Crystal  Symmetry  System  Theory  Result  measured
FeB-type TiSi  Pnma  -  DFT-PBE  lattice constant a 6.536 Å; lattice constant b 3.646 Å; lattice constant c 5.007 Å; density 4.228 g/cm³; mean distance to the nearest neighbour 2.487 Å; shortest distance from Si to its first shell of neighbours 2.406 Å  a = 6.55, b = 3.64, c = 4.99 Å (published cell of synthetic TiSi, on the paper's own axes), density = 4.34 g/cm³ (orthorhombic, printed as specific gravity)
spinel Ni2MgO4  -  spins ferromagnetic  DFT-PBEsol  lattice constant a 8.188 Å; density 4.977 g/cm³; mean distance to the nearest neighbour 1.944 Å  -
Al4TeSe2S  P3  +1% biaxial strain in the (0001) plane  PBE+D3(BJ)  lattice constant a 6.582 Å; lattice constant c 16.37 Å; density 3.452 g/cm³; mean distance to the nearest neighbour 2.441 Å; shortest distance from S to its first shell of neighbours 2.304 Å; longest distance from S to its first shell of neighbours 2.346 Å  -
ordered Mo0.75W0.25Si2  Immm  -  DFT-PBE  lattice constant a 4.555 Å; lattice constant b 7.871 Å; lattice constant c 9.109 Å; density 7.083 g/cm³; mean distance to the nearest neighbour 2.604 Å  -
In2SeS  R3m  -  PBE+D3(BJ)  lattice constant a 3.960 Å; lattice constant c 24.54 Å; density 5.094 g/cm³; mean distance to the nearest neighbour 2.598 Å; shortest distance from S to its first shell of neighbours 2.555 Å; longest distance from S to its first shell of neighbours 2.555 Å  -
ordered Mg0.875Zn0.125O  P2/m  at 4.5 GPa  DFT-PBE  lattice constant a 5.167 Å; lattice constant b 2.985 Å; lattice constant c 9.895 Å; density 4.017 g/cm³; mean distance to the nearest neighbour 2.101 Å; shortest distance from Mg to its first shell of neighbours 2.089 Å  -
NiPdCoFe3  Cm  -1.2% uniaxial strain along [001]  DFT-PBEsol  lattice constant a 7.965 Å; lattice constant b 3.642 Å; lattice constant c 5.025 Å; density 9.355 g/cm³; mean distance to the nearest neighbour 2.457 Å; shortest distance from Ni to its first shell of neighbours 2.443 Å  -
Ga6FeGd4Ge6  Im-3m  -  PBE+U  lattice constant a 8.669 Å  -
WNbTe4  P-6m2  -  rev-vdW-DF2  lattice constant a 3.601 Å; lattice constant c 13.89 Å; density 8.381 g/cm³; mean distance to the nearest neighbour 2.770 Å; shortest distance from Nb to its first shell of neighbours 2.793 Å; longest distance from Nb to its first shell of neighbours 2.793 Å  -
ordered In0.5Al0.5N  P3m1  +4.5% biaxial strain in the (0001) plane  DFT-PBEsol  lattice constant a 3.464 Å; lattice constant c 10.49 Å; density 5.170 g/cm³; mean distance to the nearest neighbour 1.994 Å; shortest distance from In to its first shell of neighbours 2.122 Å; longest distance from In to its first shell of neighbours 2.209 Å  -
TiZrO4  Cmmm  at 5 GPa  DFT-PBEsol  lattice constant a 6.646 Å; lattice constant b 6.586 Å; lattice constant c 3.094 Å; density 4.981 g/cm³; mean distance to the nearest neighbour 1.970 Å; mean distance from the Zr site to its 6 nearest neighbours 2.068 Å  TiZrO4 (orthorhombic, Pbcn) at ambient pressure: density = 5.06 g/cm³
Ti2LaKO6  Pmm2  -  DFT-PBE  lattice constant a 3.926 Å; lattice constant b 7.856 Å; lattice constant c 4.001 Å; density 4.975 g/cm³; mean distance to the nearest neighbour 2.066 Å; shortest distance from Ti to its first shell of neighbours 1.859 Å  -
cubic Laves phase V2Hf  -  -  DFT-PBEsol  lattice constant a 7.236 Å; density 9.830 g/cm³; mean distance to the nearest neighbour 2.706 Å  a = 7.388 Å (polycrystal, powder X-ray diffraction), density = 9.3 g/cm³ (Laves C15)
TaSbO5  P2/m  -1.2% biaxial strain in the (001) plane  DFT-PBEsol  lattice constant a 6.182 Å; lattice constant b 3.732 Å; lattice constant c 7.326 Å; density 7.529 g/cm³; mean distance to the nearest neighbour 1.940 Å; shortest distance from Sb to its first shell of neighbours 1.897 Å  -
CoRu4  R-3m  +1.2% biaxial strain in the (0001) plane  DFT-PBE  lattice constant a 2.706 Å; lattice constant c 32.17 Å; density 11.31 g/cm³; mean distance to the nearest neighbour 2.635 Å; shortest distance from Ru to its first shell of neighbours 2.604 Å; longest distance from Ru to its first shell of neighbours 2.706 Å  -
vysotskite (PdS)  -  at 12 GPa  DFT-r2SCAN  lattice constant a 6.295 Å; lattice constant c 6.486 Å; density 7.158 g/cm³; mean distance to the nearest neighbour 2.280 Å; shortest distance from S to its first shell of neighbours 2.277 Å; longest distance from S to its first shell of neighbours 2.308 Å  PdS (P42/m) at ambient pressure: a = 6.429, c = 6.608 Å (diffraction); PdS (tetragonal, P42/m) at ambient pressure: density = 6.6 g/cm³ (298.15 K)